GGA-PBEsol predicts that Cs$_{3}$VO$_{2}$S$_{2}$ [Imm2, no. 44] has a unit-cell parameter a of 6.533 Å, a b-axis length of 10.48 Å, a unit-cell edge length c of 7.431 Å, a calculated density of 3.563 g/cc and an average nearest-neighbor distance ⟨d$_{NN}$⟩ of 2.340 Å.

r²SCAN gives KCu$_{3}$S$_{2}$ [R$\bar{3}$m, no. 166] a unit-cell parameter a of 3.966 Å, a unit-cell edge length c of 23.89 Å, a calculated density of 4.498 g/cc and an average nearest-neighbor distance ⟨d$_{NN}$⟩ of 2.530 Å. Experiment gives KCu3S2 (CsAg3S2 type, C2/m) a density of 4.46 g/cm³ (X-ray density, X-ray diffraction).

HSE06+D3 predicts that C$_{8}$H$_{9}$NOS [P$\bar{1}$, no. 2] (4.5 GPa) has a unit-cell parameter a of 5.311 Å, a b-axis length of 7.707 Å, a unit-cell edge length c of 8.832 Å, a calculated density of 1.715 g/cc, an average nearest-neighbor distance ⟨d$_{NN}$⟩ of 1.143 Å and a d$_{min}$(S–first shell) of 1.658 Å.

r²SCAN predicts that Cd$_{2}$Ga$_{3}$AlIn$_{2}$ [C2/m, no. 12] (remark: doubtful: the k-mesh, or the interpolation on it, may be too coarse) has a unit-cell parameter a of 6.040 Å, a b-axis length of 17.49 Å, a unit-cell edge length c of 4.190 Å and a β angle of the conventional unit cell of 130.9 °.

r²SCAN gives In$_{2}$GaAlSb$_{2}$As$_{2}$ [Cm, no. 8] (uniaxially strained by +1.6% along [001]) a unit-cell parameter a of 14.32 Å, a b-axis length of 4.308 Å, a unit-cell edge length c of 7.612 Å, a calculated density of 5.170 g/cc, an average nearest-neighbor distance ⟨d$_{NN}$⟩ of 2.572 Å and a d$_{min}$(Al–first shell) of 2.456 Å.

GGA-PBEsol predicts that Fe$_{13}$Ni [Amm2, no. 38] (remark: doubtful) has a unit-cell parameter a of 3.878 Å, a b-axis length of 2.421 Å, a unit-cell edge length c of 29.75 Å, a calculated density of 9.331 g/cc, an average nearest-neighbor distance ⟨d$_{NN}$⟩ of 2.389 Å and a d$_{min}$(Fe–first shell) of 2.377 Å.

r²SCAN gives SrNbS$_{3}$ [Pm$\bar{3}$m, no. 221] a unit-cell parameter a of 4.838 Å, a calculated density of 4.059 g/cc and an average nearest-neighbor distance ⟨d$_{NN}$⟩ of 2.619 Å.

r²SCAN predicts that In$_{3}$Ga$_{4}$BN$_{8}$ [P3m1, no. 156] has a unit-cell parameter a of 3.259 Å, a unit-cell edge length c of 21.42 Å, a calculated density of 6.287 g/cc and an average nearest-neighbor distance ⟨d$_{NN}$⟩ of 1.919 Å.

HSE06+D3 predicts that OsO$_{4}$ [I$\bar{4}$2m, no. 121] (2 GPa) has a unit-cell parameter a of 4.365 Å, a unit-cell edge length c of 7.943 Å, a calculated density of 5.580 g/cc, an average nearest-neighbor distance ⟨d$_{NN}$⟩ of 1.700 Å, a d$_{min}$(O–first shell) of 1.700 Å and a longest O bond length in the first coordination shell of 1.700 Å. As measured, OsO4 (monoclinic, C2/c) at ambient pressure has a density of 4.91 g/cm³.

r²SCAN predicts that Y6N5F [C2/m] (-1% biaxial strain in the (001) plane) has a unit-cell parameter a of 5.947 Å, a b-axis length of 10.29 Å, a unit-cell edge length c of 6.020 Å, a calculated density of 5.946 g/cc, an average nearest-neighbor distance ⟨d$_{NN}$⟩ of 2.362 Å and a d$_{min}$(N–first shell) of 2.316 Å.

GGA-PBEsol predicts that Y$_{3}$GaO [Pm$\bar{3}$m, no. 221] has a unit-cell parameter a of 4.641 Å, a calculated density of 5.854 g/cc and an average nearest-neighbor distance ⟨d$_{NN}$⟩ of 2.513 Å.

GGA-PBEsol predicts that AgSnCl$_{3}$ [P1, no. 1] has a unit-cell parameter a of 4.233 Å, a b-axis length of 5.626 Å, a unit-cell edge length c of 6.586 Å, a calculated density of 3.658 g/cc and an average nearest-neighbor distance ⟨d$_{NN}$⟩ of 2.554 Å.

r²SCAN gives Sn2SiGe2 [R3m] a unit-cell parameter a of 4.230 Å, a unit-cell edge length c of 52.22 Å, a calculated density of 5.059 g/cc and an average nearest-neighbor distance ⟨d$_{NN}$⟩ of 2.540 Å.

PBE+U gives K$_{5}$VO$_{5}$ [C2/c, no. 15] a unit-cell parameter a of 6.880 Å, a b-axis length of 11.36 Å, a unit-cell edge length c of 10.85 Å and a β angle of the conventional unit cell of 107.0 °.

r²SCAN predicts that Ba$_{3}$HfZr$_{2}$P$_{6}$ [C2/m, no. 12] has a unit-cell parameter a of 6.897 Å, a b-axis length of 11.95 Å, a unit-cell edge length c of 7.595 Å, a calculated density of 5.338 g/cc, an average nearest-neighbor distance ⟨d$_{NN}$⟩ of 2.814 Å and a β angle of the conventional unit cell of 107.6 °.

HSE predicts that Cd$_{4}$ZnSe$_{5}$ [I$\bar{4}$, no. 82] has a unit-cell parameter a of 9.566 Å, a unit-cell edge length c of 6.057 Å, a calculated density of 5.452 g/cc and an average nearest-neighbor distance ⟨d$_{NN}$⟩ of 2.566 Å.

r²SCAN gives Fe2Co2Al7 [C2/m] a unit-cell parameter a of 6.099 Å, a b-axis length of 7.551 Å, a unit-cell edge length c of 6.450 Å, a calculated density of 4.788 g/cc, an average nearest-neighbor distance ⟨d$_{NN}$⟩ of 2.412 Å and a β angle of the conventional unit cell of 102.3 °.

r2SCAN+rVV10 gives SiSbTe3 [Cm] (Cm order with 33% unlike pairs) a unit-cell parameter a of 7.009 Å, a b-axis length of 4.044 Å, a unit-cell edge length c of 10.59 Å, a calculated density of 6.046 g/cc and an average nearest-neighbor distance ⟨d$_{NN}$⟩ of 2.874 Å.

r2SCAN+rVV10 gives T-phase BiFeO$_{3}$ a unit-cell parameter a of 3.713 Å, a unit-cell edge length c of 4.694 Å, a calculated density of 8.026 g/cc and an average nearest-neighbor distance ⟨d$_{NN}$⟩ of 1.984 Å. In experiments on BiFeO3 (R3c), the density is 8.31 g/cm³ (polycrystal, pycnometer).

r²SCAN gives In$_{3}$AlAs$_{2}$Sb$_{2}$ [P$\bar{4}$m2, no. 115] a unit-cell parameter a of 4.403 Å, a unit-cell edge length c of 12.39 Å, a calculated density of 5.285 g/cc, an average nearest-neighbor distance ⟨d$_{NN}$⟩ of 2.664 Å, a d$_{min}$(In–first shell) of 2.673 Å and a longest In bond length in the first coordination shell of 2.793 Å.

r²SCAN gives Sn$_{3}$Ge$_{12}$Pb [P3m1, no. 156] (uniaxially strained by -0.5% along [11$\bar{2}$0]) a unit-cell parameter a of 4.189 Å, a unit-cell edge length c of 27.56 Å, a calculated density of 5.710 g/cc, an average nearest-neighbor distance ⟨d$_{NN}$⟩ of 2.524 Å, a d$_{min}$(Pb–first shell) of 2.646 Å and a longest Pb bond length in the first coordination shell of 2.701 Å.

GGA-PBEsol gives CsLiHgTe$_{2}$ [I$\bar{4}$m2, no. 119] a unit-cell parameter a of 4.602 Å, a unit-cell edge length c of 15.38 Å, a calculated density of 6.071 g/cc and an average nearest-neighbor distance ⟨d$_{NN}$⟩ of 3.068 Å.

HSE predicts that palmierite-type Ba3Nb2O8 [R-3m] has a unit-cell parameter a of 6.093 Å, a unit-cell edge length c of 21.18 Å, a calculated density of 5.308 g/cc and an average nearest-neighbor distance ⟨d$_{NN}$⟩ of 2.019 Å. In the lab, it shows a = 6.048, c = 21.289 Å (diffraction).

r²SCAN predicts that Pb$_{2}$Cd$_{2}$SnSe$_{5}$ [P$\bar{1}$, no. 2] (2 GPa) has a unit-cell parameter a of 7.234 Å, a b-axis length of 8.302 Å, a unit-cell edge length c of 9.340 Å, a calculated density of 7.480 g/cc, an average nearest-neighbor distance ⟨d$_{NN}$⟩ of 2.864 Å and a d$_{min}$(Sn–first shell) of 2.890 Å.

r2SCAN+D3(BJ) gives 1T-NbS2 [P-3m1] (at 0.5 GPa) a unit-cell parameter a of 3.363 Å, a unit-cell edge length c of 5.834 Å, a calculated density of 4.563 g/cc, an average nearest-neighbor distance ⟨d$_{NN}$⟩ of 2.471 Å, a d$_{min}$(S–first shell) of 2.471 Å and a longest S bond length in the first coordination shell of 2.471 Å. Experiment gives NbS2 (P-3m1) a = 3.42, c = 5.938 Å (film, 293 K, synchrotron powder XRD). Experiment gives NbS2 (phase not stated) at ambient pressure a density of 4.4 g/cm³.

r²SCAN predicts that CaMgNiGa$_{2}$ [P4/mmm, no. 123] (1.5 GPa) has a unit-cell parameter a of 4.556 Å, a unit-cell edge length c of 4.664 Å, a calculated density of 4.503 g/cc, an average nearest-neighbor distance ⟨d$_{NN}$⟩ of 2.477 Å, a d$_{min}$(Ca–first shell) of 3.221 Å and a longest Ca bond length in the first coordination shell of 3.260 Å.

HSE predicts that Ca$_{2}$HfTiO$_{6}$ [I4/m, no. 87] has a unit-cell parameter a of 5.488 Å, a unit-cell edge length c of 7.953 Å, a calculated density of 5.581 g/cc and an average nearest-neighbor distance ⟨d$_{NN}$⟩ of 2.058 Å.

HSE gives Ga$_{8}$P$_{7}$Sb [I$\bar{4}$2m, no. 121] (-0.8% (001) biaxial strain) a unit-cell parameter a of 5.496 Å, a unit-cell edge length c of 22.30 Å, a calculated density of 4.420 g/cc, an average nearest-neighbor distance ⟨d$_{NN}$⟩ of 2.376 Å, a d$_{min}$(Sb–first shell) of 2.556 Å and a longest Sb bond length in the first coordination shell of 2.556 Å.

r²SCAN gives Zr6FeCd5 [Immm] (at 2 GPa) a unit-cell parameter a of 4.834 Å, a b-axis length of 7.027 Å, a unit-cell edge length c of 14.31 Å, a calculated density of 7.962 g/cc, an average nearest-neighbor distance ⟨d$_{NN}$⟩ of 2.835 Å and a d$_{min}$(Zr–first shell) of 2.671 Å.

GGA-PBEsol predicts that Mg$_{4}$SSe$_{2}$Te [Pmm2, no. 25] (2 GPa) has a unit-cell parameter a of 4.187 Å, a b-axis length of 8.437 Å, a unit-cell edge length c of 5.821 Å, a calculated density of 3.349 g/cc and an average nearest-neighbor distance ⟨d$_{NN}$⟩ of 2.508 Å.

r²SCAN gives TaW$_{3}$C$_{2}$N$_{2}$ [Cm, no. 8] (uniaxially strained by -1.6% along [001]) a unit-cell parameter a of 7.632 Å, a b-axis length of 2.928 Å, a unit-cell edge length c of 7.494 Å, a calculated density of 15.66 g/cc, an average nearest-neighbor distance ⟨d$_{NN}$⟩ of 2.173 Å and a d$_{min}$(C–first shell) of 2.167 Å.

r²SCAN predicts that HfTi$_{3}$O$_{8}$ [Cm, no. 8] (+1% (001) biaxial strain) has a unit-cell parameter a of 10.65 Å, a b-axis length of 3.884 Å, a unit-cell edge length c of 7.613 Å, a calculated density of 5.108 g/cc, an average nearest-neighbor distance ⟨d$_{NN}$⟩ of 1.944 Å and a d$_{min}$(O–first shell) of 1.892 Å.